- Ge6WZr2 (space group C222, orthorhombic): GGA-PBEsol D(E) averaged from about 0.2 eV below to about 0.2 eV above EF 0.265 states/eV per atom, polycrystalline shear modulus in the Voigt-Reuss-Hill approximation 105.5 GPa, E_VRH 254.2 GPa, Poisson's ratio (Voigt–Reuss–Hill average) 0.204, speed of sound (longitudinal, polycrystalline) 5.642 km/s, transverse sound velocity vt of the polycrystalline aggregate 3.439 km/s
- Bi2O2Se3Sr2 (space group C2/m, monoclinic), under 2 GPa: HSE cell parameter a 13.35 Å, b lattice parameter 4.051 Å, lattice constant c 9.422 Å, ρ 6.703 g cm⁻³, average nearest-neighbor distance 2.431 Å, shortest bond length from Sr to its first coordination sphere 2.453 Å
- S2W (space group P-6m2, hexagonal): r²SCAN+D3(BJ) orientationally averaged effective hole mass (harmonic average) 0.854 m_0 [experiment: S2W (single layer, P63/mmc): hole mass 0.4 m_e (monolayer, film, 110 K, ARPES)]
- PdZnZr2 (space group Fm-3m, cubic): PET-MAD-S 1.6 (machine-learned potential) volume 18 Å³/atom
- Hf2ZrSe3Te3 (space group P3m1): rev-vdW-DF2 volume 27 Å³/atom
- Al4CCl6O (space group R3m, rhombohedral): SevenNet-0+D3(BJ) (machine-learned potential) volume 25 Å³/atom
- CdCu2S2SiTe2 (space group C2, monoclinic): LAK me* 0.18 m_0
- KLaO6Ti2 (space group P4/mmm, tetragonal): MACE-MPA-0 (machine-learned potential) elastic modulus C44 94.07 GPa, Poisson's ratio (Voigt–Reuss–Hill average) 0.271, speed of sound (longitudinal, polycrystalline) 7.875 km/s, transverse sound velocity vt of the polycrystalline aggregate 4.415 km/s, θD from the mean sound velocity 635.4 K
- ordered GaAs0.5Sb0.5 (space group Amm2, orthorhombic): GGA-PBEsol volume 26 Å³/atom
- Na2Hg2CaBi2 (space group R-3m): LDA (VWN) D(E) averaged from about 0.2 eV below to about 0.2 eV above EF 0.361 states/eV per atom
- SSe (space group P1, triclinic), under biaxial strain of +3% in the (001) plane: r²SCAN+D3(BJ) (remark: doubtful: it relaxed to a cell whose proportions differ from the given one's by over 8%) me* 0.85 m_0
- C5Nb2Ta2V (space group R3m, rhombohedral), +1.5% biaxial strain parallel to (0001), zero out-of-plane strain: GGA-PBEsol (remark: doubtful) total energy per atom referenced to zero strain 10.69 meV atom⁻¹
- CdSZr3 (space group Cmcm, orthorhombic): GGA-PBEsol wavenumber of the lowest-lying optical phonon at the Brillouin zone centre (negative if imaginary) 71.26 cm^-1
- BaHgAsF (space group P4/nmm), at 4.5 GPa: vdW-DF3-opt2 volume 21 Å³/atom
- LuLi6Se8 (space group Fm-3m): GGA-PBEsol volume 29 Å³/atom
- La3NbO7 (space group Pnma), -2.4% biaxial strain in the (100) plane: HISS calculated bandgap 5.0 eV [experiment: unstrained La3NbO7 (phase not stated): band gap 3.9 eV (powder)]